Calculated properties

* rhombohedral BiSnSbTe<sub>4</sub> (R3m, No. 160), nanosheet, 1L nanosheet: r2SCAN+rVV10 (remark: doubtful) electron affinity 4.28 eV
* orthorhombic Sc<sub>2</sub>YSb<sub>3</sub> (Immm, No. 71): GGA-PBE volume 27.0 Å^3/atom
* zinc blende gallium monophosphide (110) surface, 5.8 Å slab: GGA-PBEsol electron affinity 5.09 eV [measured: electron affinity = 3.74 eV ((110) face, photoemission ionisation energy less the band gap)]
* monoclinic AlGa<sub>2</sub>BN<sub>2</sub>As<sub>2</sub> (Pm, No. 6): GGA-PBE (remark: doubtful: it includes the strain energy of another functional's geometry) enthalpy of mixing ΔH<sub>mix</sub> from the P3m1 end members GaAlNAs and GaBNAs 46.09 meV per atom
* cubic SiGe<sub>7</sub> (P-43m, No. 215), neutral silicon vacancy defect, 32 atoms per supercell: GGA-PBEsol mean radial shift ⟨Δr⟩ of the defect's first neighbours (negative if inward) -0.411 angstrom, largest displacement of a host atom 0.411 angstrom
* orthorhombic PdPtSi<sub>2</sub> (100) surface (Pmn2<sub>1</sub>, No. 31), 3.6 Å slab: GGA-PBE (remark: doubtful: it includes the strain energy of another functional's geometry) E<sub>surf</sub> 1.29 J m⁻²
* SnSi5C6 (P3m1), P substituting for C (site 2 of 6), 1 in 24: MACE-MPA-0+D3(BJ) (machine-learned potential) energy of substitution 1.66 eV
* Ba4Pd8P3NSb4 (I4mm): GGA-PBEsol calculated density 7.503 g/cm^3, mean NN distance 2.592 angstrom, a-axis length 8.586 angstrom, unit-cell parameter c 11.98 angstrom, average distance from P to its 5 nearest neighbors 2.478 angstrom, average distance from N to its 5 nearest neighbors 2.254 angstrom
* trigonal Gd<sub>2</sub>O<sub>2</sub>Se (gadolinium oxyselenide) (P-3m1, No. 164), (10-11) surface plane, 6.0 Å slab: GGA-PBEsol workfunction 2.04 eV
* MoWTe<sub>2</sub>S<sub>2</sub>, nanosheet: r²SCAN (remark: doubtful: it includes the strain energy of another functional's geometry) mixing energy relative to isostructural WMoS<sub>4</sub> and WMoTe<sub>4</sub> sheets 13.32 meV per atom
* tetragonal GeSi<sub>5</sub>N<sub>8</sub> (I-4, No. 82), neutral nitrogen vacancy defect (next to 1 Ge and 2 Si), 28 atoms per supercell: GGA-PBE cell spin magnetic moment 1 μ_B, maximum site-projected spin moment 0.074 μ_B
* monoclinic AlIn<sub>3</sub>Sb<sub>2</sub>As<sub>2</sub> (C2, No. 5): r²SCAN a-axis length 13.84 angstrom, cell length b 6.236 angstrom, unit-cell parameter c 6.228 angstrom, angle β between the conventional lattice vectors a and c 116.3 °
* 2H-tungsten(IV) sulfide (P6<sub>3</sub>/mmc, No. 194), neutral tungsten vacancy defect, tungsten-rich, 24 atoms/cell: LDA (remark: doubtful: it includes the strain energy of another functional's geometry) formation energy 6.69 eV
* In3PAsSb (P3m1), neutral Sb vacancy, 24-atom cell: GGA-PBEsol theoretical HOMO-LUMO energy gap ΔE<sub>HL</sub> 0.000 eV
* rhombohedral BiSbSe<sub>2</sub>Te (R3m, No. 160), nanosheet, 2-layer-thick film: PBE+D3(BJ) cleavage energy 0.43 J m⁻²
* monoclinic GaAl<sub>2</sub>InAs<sub>3</sub>Sb (010) surface (Cm, No. 8), 4.2 Å slab: PBE0@PBE IP 6.03 eV
* ScAlO3 (R3c), (11-20) surface, 7.7 Å film: LDA theoretical minimum direct energy gap 3.597 eV
* tetragonal InTe (indium(II) telluride) (I4/mcm, No. 140), (101) surface plane, 5.4 Å slab: SevenNet-0 (machine-learned potential) E<sub>surf</sub> 0.10 J m⁻²
* hexagonal CuCaP (11-20) surface (P6<sub>3</sub>/mmc, No. 194), 4.0 Å slab: PET-OMat-S (machine-learned potential) E<sub>surf</sub> 1.02 J m⁻²
* wurtzite cadmium(II) selenide (10-10) surface, 7.4 Å slab: GGA-PBEsol mean NN distance 2.566 angstrom, height difference between the highest and lowest nuclei in the film 5.516 angstrom, minimum interatomic distance 2.525 angstrom
* cubic LuMg<sub>3</sub> (111) surface (Pm-3m, No. 221), 5.2 Å slab: LDA workfunction 3.88 eV
* trigonal BaHfS<sub>3</sub> (barium hafnium sulfide) (P3m1, No. 156), (11-20) surface plane, 8.9 Å slab: PET-OMat-S (machine-learned potential) E<sub>surf</sub> -0.03 J m⁻²
* monoclinic InSc<sub>2</sub>Y<sub>2</sub>N<sub>5</sub> (C2/m, No. 12): LDA minimum interatomic distance 2.206 angstrom
* YIn3, (111) film, about 10 Å thick, with Al for the outermost In: WC (remark: doubtful) density of states within about 0.2 eV of the Fermi energy 0.603 states/eV per atom